Calculated properties

2H-ScCuO2, +0.8% isotropic strain within the (0001) plane / DFT-PBE / softest optical mode frequency at q = 0 (negative if unstable) 52.03 1/cm / mean electronic dielectric constant ε∞ 5.832
Pd5CuSn6 (space group P-3m1) / DFT-r2SCAN / mean density of states in a window of roughly ±0.4 eV centred on EF 0.391 states/eV per atom
AlScHf2O7 (space group C2) / MACE-MPA-0+D3(BJ) (machine-learned potential) / Voigt–Reuss–Hill shear modulus 72.02 GPa / Hill Young's modulus EH 186.1 GPa / Voigt-Reuss-Hill Poisson ratio ν_VRH 0.292 / speed of sound (longitudinal, polycrystalline) 6.117 km/s / transverse sound velocity vt of the polycrystalline aggregate 3.315 km/s / θD from elastic constants 475.1 K
NaLaRuTaO6 (space group F-43m) / DFT-PBE / theoretical energy gap 0.00 eV
Sn2NO (space group R-3m) / DFT-r2SCAN / mean density of states in a window of roughly ±0.2 eV centred on EF 0.413 states/eV per atom / mean Fermi speed 6.863 10⁵ m/s
Ga5PAs2Sb2 (space group R3m) / PET-MAD-S 1.6 (machine-learned potential) / volume 24.7 Å3/atom
MoReSTe3 (space group P3m1), at 2 GPa / rev-vdW-DF2 / mean density of states in a window of roughly ±0.2 eV centred on EF 0.566 states/eV per atom
SrPbP (space group P-6m2) / DFT-PBE / calculated density 6.033 g/cm3 / average nearest-neighbor distance 3.063 angstrom / a-axis lattice constant 4.875 angstrom / length of lattice vector c 4.357 angstrom / ⟨dNN⟩ (Pb site, 3-fold coordination) 2.815 angstrom
AlVO3 (space group Pm-3m) / vdW-DF / theoretical energy gap 0.00 eV
MoZrTiS6, nanosheet / DFT (LDA) / mean density of states in a window of roughly ±0.2 eV centred on EF 0.727 states/eV per atom / spin polarization near EF 6.85 % / largest local spin magnetic moment μ_spin 0.359 μ_B
SbGaNP (space group Pm), +1.5% uniaxial strain along [001], other dimensions held / MACE-MPA-0 (machine-learned potential) / E_strained − E_unstrained 0.854 meV/atom / σ_uniaxial (tensile > 0) 0.959 GPa
Ge4SnC3 (space group P3m1) / PET-OMat-S (machine-learned potential) / volume 16.1 Å3/atom
trigonal Te (space group P3221) / PBE+D3(BJ) / a-axis lattice constant 4.315 angstrom / length of lattice vector c 5.973 angstrom / calculated density 6.600 g/cm3 [measured: a = 4.457, c = 5.929 Å (hexagonal (A8), 293 K), density = 6.24 g/cm³ (hexagonal-rhombohedral, metallic)]
RbLaRu2O6 (space group P4/mmm) / DFT-PBE / heat of formation -1.66 eV/atom
VAu4 (space group I4/m), -1.2% biaxial strain in the (110) plane / DFT-PBE / net magnetic moment μ 0.39 μB per atom [measured: unstrained VAu4 (I4/m): saturation moment per atom = 0.2013 μB (pulsed-field magnetization)]
Ca4AlBi (space group P4mm) / DFT-PBE / volume 33.3 Å3/atom
NaBiTi2O6 (space group C2/m), +2% isotropic strain within the (100) plane / CHGNet 0.3.0 (machine-learned potential) / E_strained − E_unstrained 4.256 meV/atom / ⟨σ∥⟩ (tension positive) 2.073 GPa
Pt3PdSi4 (space group Pm), +1.2% isotropic strain within the (100) plane / r2SCAN+rVV10 / mean density of states in a window of roughly ±0.2 eV centred on EF 0.222 states/eV per atom
KPd2O3 (space group R-3m), -1% isotropic strain within the (0001) plane / DFT-PBE / (0001) out-of-plane strain 0.660 %
CaSnO2, nanosheet / DFT-PBE / CBM depth below vacuum 1.97 eV
Ge3Si7 (space group Cm) / GFN1-xTB (tight binding) / volume 22.6 Å3/atom
BaCu (space group P6_3/mmc) / r2SCAN+D3(BJ) / mean density of states in a window of roughly ±0.2 eV centred on EF 0.644 states/eV per atom
AlN (space group F-43m) / GW (G0W0@PBEsol) / theoretical lowest direct bandgap 5.760 eV [measured: AlN (F-43m): smallest direct gap = 5.93 eV (film, spectroscopic ellipsometry)]
MgCdZn8Se10 (space group P3m1) / MACE-MPA-0 (machine-learned potential) / volume 24.7 Å3/atom
BaO (space group P4/nmm), on the lattice of PbO / DFT (LDA) / theoretical lowest direct bandgap 2.476 eV [measured: unstrained BaO (NaCl type, Fm-3m): smallest direct gap = 3.98 eV (single crystal, 2 K, direct gap at X point)]
FeTaO4 (space group P2/c) / LAK / largest local spin magnetic moment μ_spin 4.189 μ_B [measured: FeTaO4 (P42/mnm): ordered moment = 2.96 μB (for Fe, 77 K)]
Li6SbBi (space group R-3m), +1% isotropic strain within the (0001) plane / DFT-PBEsol / softest optical mode frequency at q = 0 (negative if unstable) 55.36 1/cm
orthorhombic ZnSiN2 / optB88-vdW / volume 10.6 Å3/atom
SnSSe, sheet, +2.25% uniaxial strain in its plane, at right angles to a shortest lattice vector, other dimensions held / DFT-PBE / theoretical lowest direct bandgap 0.973 eV
Al2NP (space group R-3m) / DFT-PBE / mean density of states in a window of roughly ±0.2 eV centred on EF 0.205 states/eV per atom / mean Fermi speed 8.161 10⁵ m/s / Voigt–Reuss–Hill shear modulus 43.85 GPa / Hill Young's modulus EH 119.4 GPa / C11 185.4 GPa / C12 125.9 GPa
theta-TaN (space group P-6m2), +1% biaxial strain in the (0001) plane / DFT-PBEsol (remark: without LO-TO splitting) / highest phonon wavenumber at q = 0 (without LO–TO splitting) 542 1/cm
MoAg (space group Cmmm) / TPSS / heat of formation 0.50 eV/atom